Calculated properties

Formula  Symmetry  Case  Method  Remark  Result  measured
PbF$_2$  R$\bar{3}$m  under -3% of biaxial strain in the (111) plane  DFT-PBEsol  -  theoretical largest energy gap near the Fermi level 4.267 eV; theoretical HOMO-LUMO gap 4.267 eV  unstrained PbF2 (cubic, Fm-3m): band gap 5.0 eV
AlBa$_2$SbO$_6$  P4/mmm  -  PBE0@PBE  -  theoretical largest energy gap near the Fermi level 2.368 eV; theoretical HOMO-LUMO gap 2.368 eV  -
Al2SeS  Pmn21  neutral Al vacancy (next to 1 Al and 3 S), 32-atom cell  DFT (LDA)  -  theoretical largest energy gap near the Fermi level 1.356 eV; theoretical HOMO-LUMO gap 0.000 eV  -
Al$_2$Mg$_3$O$_6$  R3m  -  DFT-PBEsol  -  theoretical largest energy gap near the Fermi level 3.576 eV; theoretical HOMO-LUMO gap 3.576 eV  -
ordered Si$_{0.5}$Ge$_{0.5}$  Imm2  $\mathrm{C_{Ge}}$ center, under -1.2% of biaxial strain in the (110) plane, 1 in 16  HSE06@PBE  -  theoretical largest energy gap near the Fermi level 0.905 eV; theoretical HOMO-LUMO gap 0.905 eV  Si0.5Ge0.5 (alloy, amorphous): optical gap 1.45 eV (film, hydrogenated a-Si,Ge:H, about 50 at.% Ge, glow discharge, Tauc plot)
ZrSiC2  R3m  -  DFT-HSE06  -  theoretical largest energy gap near the Fermi level 1.896 eV; theoretical HOMO-LUMO gap 1.896 eV  -
Cu$_7$InO$_4$  C2/m  -  DFT-PBEsol  -  theoretical largest energy gap near the Fermi level 0.260 eV; theoretical HOMO-LUMO gap 0.260 eV  -
AlGa$_2$N$_3$  P3m1  $\mathrm{S_{N}}$ center (next to 3 Al and 1 Ga), 1 in 12  PBE+D3  -  theoretical largest energy gap near the Fermi level 1.497 eV; theoretical HOMO-LUMO gap 0.000 eV  AlGa2N3 (alloy, P63mc): band gap 4.09 eV (film, photoluminescence peak)
ordered Hf$_{0.5}$Zr$_{0.5}$S$_2$  P$\bar{3}$m1  $\mathrm{I_{S}}$ center (site 3 of 4), 1 in 24  DFT-HSE06  doubtful  theoretical largest energy gap near the Fermi level 1.173 eV; M$_{tot}$ per cell 0.500 μB; highest spin magnetic moment among all atomic sites 0.116 μB  -
Ga2PAs  R3m  Sn substituting for As (site 2 of 2), 1 in 8  TASK  doubtful: the moment doesn't fit the electron count, so bands are partly filled on this k-mesh  theoretical largest energy gap near the Fermi level 1.011 eV; theoretical HOMO-LUMO gap 0.000 eV  undoped GaP0.5As0.5 (alloy, F-43m): band gap 2.05 eV
ordered Zr$_{0.75}$Hf$_{0.25}$O$_2$  Amm2  $\mathrm{Li_{i}}^{×}$ center, 24-atom cell  DFT-HSE06  -  theoretical largest energy gap near the Fermi level 4.647 eV; theoretical HOMO-LUMO gap 0.482 eV; M$_{tot}$ per cell 0.988 μB; highest spin magnetic moment among all atomic sites 0.136 μB  -
CsCaH3  R-3m  neutral Cs vacancy, under -1% of biaxial strain in the (111) plane (on the ordered crystal's own axes), 45-atom cell  DFT (LDA)  -  theoretical largest energy gap near the Fermi level 2.732 eV; theoretical HOMO-LUMO gap 0.000 eV  -